formula	symmetry	system	experimental value	functional	me* [m_0]
dilithium cyanamide (Li2CN2)	I4/mmm	-	-	rSCAN	0.73
zincblende zinc monosulfide	F-43m	under 3 GPa pressure	ZnS (F-43m) at ambient pressure: electron mass = 0.2 m_e (infrared cyclotron resonance in pulsed fields)	r2SCAN	0.20
rock-salt SrS	Fm-3m	-	-	optB88-vdW	0.45
cesium strontium chloride (CsSrCl3)	Pm-3m	fixed CsCdCl3 cell	-	mBJ	0.62
CsAu	Pm-3m	-	-	RPBE+D3	0.31
dirubidium telluride (Rb2Te)	Fm-3m	fixed Rb2Se cell	-	rSCAN	0.30
GaAlAg2Te4	I-4	-	-	PBEsol	0.07
GaAlP2	P-4m2	-	-	vdW-DF-C09	0.43